{"formula": "Na₂MgZrTe₄", "sg": "P2/m", "xc": "r2SCAN+D3(BJ)", "remark": "doubtful: it includes the strain energy of another functional's geometry", "ΔHf [eV atom⁻¹]": -1.10}
{"formula": "HgGeCl₆", "sg": "R3̄", "xc": "PET-MAD-S 1.6+D3(BJ) (machine-learned potential)", "ΔHf [eV atom⁻¹]": -0.85}
{"formula": "cubic AlAs", "xc": "PBEsol+D4", "orientationally averaged electronic relative permittivity εr,∞": 9.417, "zero-frequency electronic refractive index (directional average)": 3.069, "Δn (ne − no)": 0.000, "expt.": "electronic permittivity 8.16 (sphalerite, extrapolated to high frequency), refractive index 3.178 (zincblende, at 573 nm)"}
{"formula": "MoWO5", "sg": "Amm2", "xc": "DFT-PBEsol", "calculated band gap Eg [eV]": 0.00}
{"formula": "LaLuNb₂O₈", "sg": "Cm", "case": "biaxial ε∥ = -1%, (001) plane", "xc": "DFT-PBEsol", "calculated band gap Eg [eV]": 2.96}
{"formula": "VTe₂", "sg": "P3̄m1", "xc": "HSE12", "calculated band gap Eg [eV]": 0.00}
{"formula": "ordered Cd₀.₂Zn₀.₈Se", "sg": "R3m", "case": "ε_biax = -2.25% in the (0001) plane, all other strains zero", "xc": "Stillinger-Weber (force field)", "remark": "without LO-TO splitting", "maximum zone-center phonon frequency (no LO-TO splitting) [cm^-1]": 345}
{"formula": "GaAl₅N₅As", "sg": "R3", "xc": "SG4", "calculated band gap Eg [eV]": 1.65}
{"formula": "MgGa₂Se₄", "sg": "I4̄", "xc": "PET-MAD-S 1.6 (machine-learned potential)", "lowest optical phonon frequency at Γ (imaginary shown as negative) [cm^-1]": 82.65, "Tr(κL)/3 at 300 K [W/mK]": 7.516, "lattice contribution to the thermal conductivity normal to the c axis at 300 K [W/mK]": 6.579, "c-axis lattice thermal conductivity at 300 K [W/mK]": 9.391, "Tr(κL)/3 at 300 K with zero isotopic mass variance [W/mK]": 7.760}
{"formula": "Cd₃Mg₃S₂Se₄", "sg": "P3m1", "xc": "DFT-PBEsol", "elastic tensor component C13 [GPa]": 37.87, "elastic tensor component C33 [GPa]": 79.49, "elastic tensor component C44 [GPa]": 13.42, "νH": 0.366, "speed of sound (longitudinal, polycrystalline) [km s⁻¹]": 4.149, "polycrystalline transverse sound velocity [km s⁻¹]": 1.910}
{"formula": "V₃WSi₂C₂", "sg": "P3m1", "xc": "DFT-PBEsol", "mean atomic volume [A^3/atom]": 11.5}
{"formula": "C40 WSi₂", "xc": "DFT-r2SCAN", "mean atomic volume [A^3/atom]": 13.3, "expt.": "WSi2 (I4/mmm): volume 13.48 Å³/atom (diffraction)"}
{"formula": "CdGeP₂", "sg": "P4̄m2", "xc": "DFT-PBEsol", "mean atomic volume [A^3/atom]": 22.2, "expt.": "CdGeP2 (I-42d): volume 22.15 Å³/atom (diffraction)"}
{"formula": "Ga2TeSe", "sg": "R3m", "xc": "evGW@r2SCAN", "calculated direct band gap [eV]": 1.552, "expt.": "GaTe0.5Se0.5 (alloy, monoclinic, C2/m): band gap 1.8 eV (nanostructure, photoluminescence)"}
{"formula": "Ag2CdSiSe4", "sg": "I-42m", "xc": "PET-OMAD-S (machine-learned potential)", "ΔHf [eV atom⁻¹]": -0.32}
{"formula": "ZnRh₂", "sg": "Fd3̄m", "xc": "DFT-HSE06", "ΔHf [eV atom⁻¹]": 0.05}